First-principles data

ZnWO4 (P2/c), -1.5% uniaxial strain along [100] | PBEsol | lowest optical phonon frequency at Γ (imaginary shown as negative) 91.79 cm^-1 | ⟨ε$_{∞}$⟩ 5.491 | n$_{avg}$ (long-wavelength limit, mean over directions) 2.343 [measured: unstrained ZnWO4 (P2/c): refractive index = 2.19 (single crystal, at 633 nm)]
shandite Co$_{3}$Sn$_{2}$S$_{2}$, under biaxial strain of +1% in the (0001) plane | PBE | largest local magnetic moment (spin contribution) 0.364 μB | E(ε) − E(0) 1.748 meV per atom | mean in-plane normal stress in the tension-positive convention 1.943 GPa [measured: unstrained Co3Sn2S2 (rhombohedral shandite, R-3m): ordered moment = 0.3 μB (for Co, earlier transport measurements as cited)]
In$_{3}$P$_{2}$As (No. 156), under biaxial strain of -0.5% in the (0001) plane | r2SCAN | E(ε) − E(0) 0.603 meV per atom | mean in-plane normal stress in the tension-positive convention -0.715 GPa
Mg$_{4}$CdZnO$_{6}$ (No. 164), [11$\bar{2}$0] axis strained by +2%, remaining dimensions unchanged | SevenNet-0 (machine-learned potential) | E(ε) − E(0) 3.217 meV per atom | σ$_{uniaxial}$ (tensile > 0) 4.912 GPa
In$_{2}$Al$_{5}$P$_{7}$ (No. 160) | PET-OMAD-S (machine-learned potential) | formation energy per atom -0.44 eV per atom
HfNF (No. 2), under biaxial strain of -1% in the (001) plane | PBE | lattice parameter a 5.518 Å | lattice constant b 5.557 Å | lattice constant c 5.810 Å | density ρ 8.629 g/cm³ | mean distance to the closest neighbouring atom 2.063 Å | shortest bond length from F to its first coordination sphere 2.098 Å
rutile GeO2 (P42/mnm) | GW (G0W0@LDA) | calculated smallest valence-to-conduction band gap at the same k-point 3.136 eV [measured: band gap = 4.68 eV (rutile, 10 K, optical absorption)]
BaSrFeBiO$_{6}$ (No. 216), [110] axis strained by +1%, remaining dimensions unchanged | PET-OMat-S (machine-learned potential) (remark: not the ground state) | E(ε) − E(0) 0.930 meV per atom | σ$_{uniaxial}$ (tensile > 0) 2.043 GPa
AuZn$_{3}$ (No. 221) | PBEsol | elastic tensor component C$_{44}$ 25.47 GPa | Poisson's ratio (Hill) 0.402 | polycrystalline longitudinal sound velocity 3.676 km s⁻¹ | transverse elastic wave velocity in the polycrystal 1.489 km s⁻¹ | Debye temperature derived from elastic moduli 205.3 K
SbTaO$_{4}$ (No. 65) | PBEsol (remark: without LO-TO splitting) | highest Γ-point phonon frequency 719 cm^-1
NiCu$_{3}$TlAs$_{10}$ (No. 160) | PBE | average volume per atom 22.9 Å³/atom
CsBiF4 (R-3m) | CHGNet 0.3.0 (machine-learned potential) | average volume per atom 20.2 Å³/atom
ordered Sn$_{0.25}$Si$_{0.75}$C (No. 38), +1.5% strain applied along the [001] axis | PBE | E(ε) − E(0) 2.060 meV per atom | σ$_{uniaxial}$ (tensile > 0) 3.844 GPa
trigonal tellurium | PBEsol | lattice parameter a 4.304 Å | lattice constant c 5.937 Å | density ρ 6.675 g/cm³ [measured: a = 4.457, c = 5.927 Å (A8, hexagonal, 298 K), density = 6.25 g/cm³ (hexagonal chains, 298 K)]
SrHfO$_{2}$ (No. 160) | MACE-MPA-0 (machine-learned potential) | elastic tensor component C$_{44}$ 26.74 GPa | Poisson's ratio (Hill) 0.354 | polycrystalline longitudinal sound velocity 3.842 km s⁻¹ | transverse elastic wave velocity in the polycrystal 1.824 km s⁻¹ | Debye temperature derived from elastic moduli 233.3 K
hcp silver | PBE (remark: without LO-TO splitting) | highest Γ-point phonon frequency 173 cm^-1